Crystal, Symmetry, Case, Functional, Result, experiment
Ca2Cu6Mg2Zn9, "R-3m, rhombohedral", spin-orbit: if heavy, r²SCAN, "phonon-limited resistivity at 300 K along the most conductive direction (r2SCAN, with any spin-orbit correction) 13.84 μΩ cm; resistivity anisotropy ρ_max/ρ_min (r2SCAN, with any spin-orbit correction) 1.32; phonon-limited resistivity at 77 K from the Ziman formula (r2SCAN, including any spin-orbit correction) 2.83 μΩ cm; r2SCAN phonon-limited temperature coefficient of resistivity α at 300 K with any correction for spin-orbit coupling 0.356 % per K; τ_Drude (300 K, r2SCAN, SOC-corrected where applicable) 12.1 fs; Drude plasma frequency from r2SCAN, SOC-corrected where applicable 4.94 eV", -
LiN6Ti5, "C2/m, monoclinic", spin-orbit: if heavy, r²SCAN, "phonon-limited resistivity at 300 K along the most conductive direction (r2SCAN, with any spin-orbit correction) 20.86 μΩ cm; resistivity anisotropy ρ_max/ρ_min (r2SCAN, with any spin-orbit correction) 1.56; phonon-limited resistivity at 77 K from the Ziman formula (r2SCAN, including any spin-orbit correction) 1.55 μΩ cm; r2SCAN phonon-limited temperature coefficient of resistivity α at 300 K with any correction for spin-orbit coupling 0.471 % per K; τ_Drude (300 K, r2SCAN, SOC-corrected where applicable) 7.2 fs; Drude plasma frequency from r2SCAN, SOC-corrected where applicable 4.98 eV", -
CNTi2, "R-3m, rhombohedral", spin-orbit: if heavy, r²SCAN, "phonon-limited resistivity at 300 K along the most conductive direction (r2SCAN, with any spin-orbit correction) 12.70 μΩ cm; resistivity anisotropy ρ_max/ρ_min (r2SCAN, with any spin-orbit correction) 1.05; phonon-limited resistivity at 77 K from the Ziman formula (r2SCAN, including any spin-orbit correction) 0.59 μΩ cm; r2SCAN phonon-limited temperature coefficient of resistivity α at 300 K with any correction for spin-orbit coupling 0.498 % per K; τ_Drude (300 K, r2SCAN, SOC-corrected where applicable) 9.5 fs; Drude plasma frequency from r2SCAN, SOC-corrected where applicable 6.33 eV", -
LiZr3N4, Pm-3m, spin-orbit: if heavy, r²SCAN, "phonon-limited resistivity at 300 K along the most conductive direction (r2SCAN, with any spin-orbit correction) 20.80 μΩ cm; resistivity anisotropy ρ_max/ρ_min (r2SCAN, with any spin-orbit correction) 1.00; ρ_ph(77 K) from Ziman's resistivity formula 1.30 μΩ cm; r2SCAN phonon-limited temperature coefficient of resistivity α at 300 K with any correction for spin-orbit coupling 0.476 % per K; τ_Drude (300 K, r2SCAN, SOC-corrected where applicable) 9.2 fs; Drude plasma frequency from r2SCAN, SOC-corrected where applicable 5.06 eV", -
Sc2SiSe, Cmcm, spin-orbit: if heavy, r²SCAN, "phonon-limited resistivity at 300 K along the most conductive direction (r2SCAN, with any spin-orbit correction) 21.30 μΩ cm; resistivity anisotropy ρ_max/ρ_min (r2SCAN, with any spin-orbit correction) 3.32; ρ_ph(77 K) from Ziman's resistivity formula 3.68 μΩ cm; r2SCAN phonon-limited temperature coefficient of resistivity α at 300 K with any correction for spin-orbit coupling 0.387 % per K; τ_Drude (300 K, r2SCAN, SOC-corrected where applicable) 16.3 fs; Drude plasma frequency from r2SCAN, SOC-corrected where applicable 3.00 eV", -
Y4SiS3, I4/mmm, spin-orbit: if heavy, r²SCAN, "phonon-limited resistivity at 300 K along the most conductive direction (r2SCAN, with any spin-orbit correction) 18.73 μΩ cm; resistivity anisotropy ρ_max/ρ_min (r2SCAN, with any spin-orbit correction) 1.20; phonon-limited resistivity at 77 K from the Ziman formula (r2SCAN, including any spin-orbit correction) 2.66 μΩ cm; r2SCAN phonon-limited temperature coefficient of resistivity α at 300 K with any correction for spin-orbit coupling 0.375 % per K; τ_Drude (300 K, r2SCAN, SOC-corrected where applicable) 11.8 fs; ħω_p (r²SCAN) 4.58 eV", -
Sc2GaAl5, I4mm, -, r²SCAN, "phonon-limited resistivity at 300 K along the most conductive direction (r2SCAN, with any spin-orbit correction) 12.88 μΩ cm", -
BSiV, "Cmcm, orthorhombic", spin-orbit: if heavy, r²SCAN, "phonon-limited resistivity at 300 K along the most conductive direction (r2SCAN, with any spin-orbit correction) 9.24 μΩ cm; resistivity anisotropy ρ_max/ρ_min (r2SCAN, with any spin-orbit correction) 2.05; phonon-limited resistivity at 77 K from the Ziman formula (r2SCAN, including any spin-orbit correction) 0.49 μΩ cm; r2SCAN phonon-limited temperature coefficient of resistivity α at 300 K with any correction for spin-orbit coupling 0.492 % per K; τ_Drude (300 K, r2SCAN, SOC-corrected where applicable) 40.1 fs; Drude plasma frequency from r2SCAN, SOC-corrected where applicable 3.10 eV", -
Cu3NiZn2, "P4/mmm, tetragonal", spin-orbit: if heavy, r²SCAN, "phonon-limited resistivity at 300 K along the most conductive direction (r2SCAN, with any spin-orbit correction) 2.84 μΩ cm; resistivity anisotropy ρ_max/ρ_min (r2SCAN, with any spin-orbit correction) 1.37; phonon-limited resistivity at 77 K from the Ziman formula (r2SCAN, including any spin-orbit correction) 0.53 μΩ cm; r2SCAN phonon-limited temperature coefficient of resistivity α at 300 K with any correction for spin-orbit coupling 0.362 % per K; τ_Drude (300 K, r2SCAN, SOC-corrected where applicable) 25.3 fs; Drude plasma frequency from r2SCAN, SOC-corrected where applicable 7.48 eV", -
B10Sc7Zn2, "Cmmm, orthorhombic", spin-orbit: if heavy, r²SCAN, "phonon-limited resistivity at 300 K along the most conductive direction (r2SCAN, with any spin-orbit correction) 16.03 μΩ cm; resistivity anisotropy ρ_max/ρ_min (r2SCAN, with any spin-orbit correction) 4.67; phonon-limited resistivity at 77 K from the Ziman formula (r2SCAN, including any spin-orbit correction) 1.86 μΩ cm; temperature coefficient of the phonon-limited resistivity at 300 K 0.462 % per K; τ_Drude (300 K, r2SCAN, SOC-corrected where applicable) 13.7 fs; Drude plasma frequency from r2SCAN, SOC-corrected where applicable 4.05 eV", -
NiSi2, Fm-3m, spin-orbit: if heavy, r²SCAN, "phonon-limited resistivity at 300 K along the most conductive direction (r2SCAN, with any spin-orbit correction) 11.69 μΩ cm; resistivity anisotropy ρ_max/ρ_min (r2SCAN, with any spin-orbit correction) 1.00; phonon-limited resistivity at 77 K from the Ziman formula (r2SCAN, including any spin-orbit correction) 1.43 μΩ cm; r2SCAN phonon-limited temperature coefficient of resistivity α at 300 K with any correction for spin-orbit coupling 0.391 % per K; electron momentum relaxation time at 300 K (Drude model) 14.6 fs; ħω_p (r²SCAN) 5.36 eV", plasma energy 4.6 eV
As2BeSi2Zr2, "P-4m2, tetragonal", spin-orbit: if heavy, r²SCAN, "phonon-limited resistivity at 300 K along the most conductive direction (r2SCAN, with any spin-orbit correction) 15.31 μΩ cm; resistivity anisotropy ρ_max/ρ_min (r2SCAN, with any spin-orbit correction) 5.18; phonon-limited resistivity at 77 K from the Ziman formula (r2SCAN, including any spin-orbit correction) 1.80 μΩ cm; r2SCAN phonon-limited temperature coefficient of resistivity α at 300 K with any correction for spin-orbit coupling 0.415 % per K; τ_Drude (300 K, r2SCAN, SOC-corrected where applicable) 39.3 fs; Drude plasma frequency from r2SCAN, SOC-corrected where applicable 2.44 eV", -
MgN4Zr3, "Pm-3m, cubic", spin-orbit: if heavy, r²SCAN, "phonon-limited resistivity at 300 K along the most conductive direction (r2SCAN, with any spin-orbit correction) 16.82 μΩ cm; resistivity anisotropy ρ_max/ρ_min (r2SCAN, with any spin-orbit correction) 1.00; phonon-limited resistivity at 77 K from the Ziman formula (r2SCAN, including any spin-orbit correction) 1.33 μΩ cm; r2SCAN phonon-limited temperature coefficient of resistivity α at 300 K with any correction for spin-orbit coupling 0.447 % per K; τ_Drude (300 K, r2SCAN, SOC-corrected where applicable) 7.3 fs; Drude plasma frequency from r2SCAN, SOC-corrected where applicable 6.32 eV", -
In2PS, "P-6m2, hexagonal", spin-orbit: if heavy, r²SCAN, "phonon-limited resistivity at 300 K along the most conductive direction (r2SCAN, with any spin-orbit correction) 31.42 μΩ cm; resistivity anisotropy ρ_max/ρ_min (r2SCAN, with any spin-orbit correction) 1.12; phonon-limited resistivity at 77 K from the Ziman formula (r2SCAN, including any spin-orbit correction) 4.44 μΩ cm; r2SCAN phonon-limited temperature coefficient of resistivity α at 300 K with any correction for spin-orbit coupling 0.371 % per K; τ_Drude (300 K, r2SCAN, SOC-corrected where applicable) 8.2 fs; Drude plasma frequency from r2SCAN, SOC-corrected where applicable 4.27 eV", -
Mg4PdCu, I422, spin-orbit: if heavy, r²SCAN, "phonon-limited resistivity at 300 K along the most conductive direction (r2SCAN, with any spin-orbit correction) 5.69 μΩ cm; resistivity anisotropy ρ_max/ρ_min (r2SCAN, with any spin-orbit correction) 1.33; phonon-limited resistivity at 77 K from the Ziman formula (r2SCAN, including any spin-orbit correction) 0.96 μΩ cm; r2SCAN phonon-limited temperature coefficient of resistivity α at 300 K with any correction for spin-orbit coupling 0.365 % per K; electron momentum relaxation time at 300 K (Drude model) 17.4 fs; ħω_p (r²SCAN) 6.73 eV", -
CuGa2Nb, "P4/mmm, tetragonal", spin-orbit: if heavy, r²SCAN, "phonon-limited resistivity at 300 K along the most conductive direction (r2SCAN, with any spin-orbit correction) 7.83 μΩ cm; resistivity anisotropy ρ_max/ρ_min (r2SCAN, with any spin-orbit correction) 1.10; phonon-limited resistivity at 77 K from the Ziman formula (r2SCAN, including any spin-orbit correction) 1.16 μΩ cm; r2SCAN phonon-limited temperature coefficient of resistivity α at 300 K with any correction for spin-orbit coupling 0.368 % per K; τ_Drude (300 K, r2SCAN, SOC-corrected where applicable) 23.2 fs; Drude plasma frequency from r2SCAN, SOC-corrected where applicable 5.04 eV", -
AlNi4Zn3, "I4/mmm, tetragonal", spin-orbit: if heavy, r²SCAN, "phonon-limited resistivity at 300 K along the most conductive direction (r2SCAN, with any spin-orbit correction) 3.18 μΩ cm; resistivity anisotropy ρ_max/ρ_min (r2SCAN, with any spin-orbit correction) 1.99; phonon-limited resistivity at 77 K from the Ziman formula (r2SCAN, including any spin-orbit correction) 0.67 μΩ cm; r2SCAN phonon-limited temperature coefficient of resistivity α at 300 K with any correction for spin-orbit coupling 0.370 % per K; τ_Drude (300 K, r2SCAN, SOC-corrected where applicable) 26.4 fs; Drude plasma frequency from r2SCAN, SOC-corrected where applicable 6.24 eV", -
Be15LiPd2, "P3m1, trigonal", -, r²SCAN, "phonon-limited resistivity at 300 K along the most conductive direction (r2SCAN, with any spin-orbit correction) 12.27 μΩ cm", -
B4NSc2Ti, "R-3m, rhombohedral", spin-orbit: if heavy, r²SCAN, "phonon-limited resistivity at 300 K along the most conductive direction (r2SCAN, with any spin-orbit correction) 12.88 μΩ cm; resistivity anisotropy ρ_max/ρ_min (r2SCAN, with any spin-orbit correction) 1.48; phonon-limited resistivity at 77 K from the Ziman formula (r2SCAN, including any spin-orbit correction) 0.32 μΩ cm; temperature coefficient of the phonon-limited resistivity at 300 K 0.557 % per K; τ_Drude (300 K, r2SCAN, SOC-corrected where applicable) 23.0 fs; Drude plasma frequency from r2SCAN, SOC-corrected where applicable 3.84 eV", -
Ti2BS, P63/mmc, spin-orbit: if heavy, r²SCAN, "phonon-limited resistivity at 300 K along the most conductive direction (r2SCAN, with any spin-orbit correction) 19.03 μΩ cm; resistivity anisotropy ρ_max/ρ_min (r2SCAN, with any spin-orbit correction) 4.15; ρ_ph(77 K) from Ziman's resistivity formula 1.60 μΩ cm; r2SCAN phonon-limited temperature coefficient of resistivity α at 300 K with any correction for spin-orbit coupling 0.452 % per K; τ_Drude (300 K, r2SCAN, SOC-corrected where applicable) 12.3 fs; Drude plasma frequency from r2SCAN, SOC-corrected where applicable 3.96 eV", -
Ge2N10Sc3Ti4, "P-3m1, trigonal", spin-orbit: if heavy, r²SCAN, "phonon-limited resistivity at 300 K along the most conductive direction (r2SCAN, with any spin-orbit correction) 26.16 μΩ cm; resistivity anisotropy ρ_max/ρ_min (r2SCAN, with any spin-orbit correction) 306.10; phonon-limited resistivity at 77 K from the Ziman formula (r2SCAN, including any spin-orbit correction) 2.13 μΩ cm; temperature coefficient of the phonon-limited resistivity at 300 K 0.483 % per K; τ_Drude (300 K, r2SCAN, SOC-corrected where applicable) 9.5 fs; Drude plasma frequency from r2SCAN, SOC-corrected where applicable 3.63 eV", -
Al2GaY, "P4/mmm, tetragonal", spin-orbit: if heavy, r²SCAN, "phonon-limited resistivity at 300 K along the most conductive direction (r2SCAN, with any spin-orbit correction) 11.09 μΩ cm; resistivity anisotropy ρ_max/ρ_min (r2SCAN, with any spin-orbit correction) 1.13; ρ_ph(77 K) from Ziman's resistivity formula 1.71 μΩ cm; r2SCAN phonon-limited temperature coefficient of resistivity α at 300 K with any correction for spin-orbit coupling 0.369 % per K; τ_Drude (300 K, r2SCAN, SOC-corrected where applicable) 10.2 fs; Drude plasma frequency from r2SCAN, SOC-corrected where applicable 6.32 eV", -
Al3BeNi, "Cmcm, orthorhombic", spin-orbit: if heavy, r²SCAN, "phonon-limited resistivity at 300 K along the most conductive direction (r2SCAN, with any spin-orbit correction) 8.12 μΩ cm; resistivity anisotropy ρ_max/ρ_min (r2SCAN, with any spin-orbit correction) 1.71; ρ_ph(77 K) from Ziman's resistivity formula 0.87 μΩ cm; r2SCAN phonon-limited temperature coefficient of resistivity α at 300 K with any correction for spin-orbit coupling 0.424 % per K; τ_Drude (300 K, r2SCAN, SOC-corrected where applicable) 17.5 fs; Drude plasma frequency from r2SCAN, SOC-corrected where applicable 5.29 eV", -
AlMo3Zr2, "P6_3/mmc, hexagonal", spin-orbit: if heavy, r²SCAN, "phonon-limited resistivity at 300 K along the most conductive direction (r2SCAN, with any spin-orbit correction) 26.11 μΩ cm; resistivity anisotropy ρ_max/ρ_min (r2SCAN, with any spin-orbit correction) 1.69; phonon-limited resistivity at 77 K from the Ziman formula (r2SCAN, including any spin-orbit correction) 4.34 μΩ cm; r2SCAN phonon-limited temperature coefficient of resistivity α at 300 K with any correction for spin-orbit coupling 0.366 % per K; τ_Drude (300 K, r2SCAN, SOC-corrected where applicable) 7.6 fs; Drude plasma frequency from r2SCAN, SOC-corrected where applicable 4.61 eV", -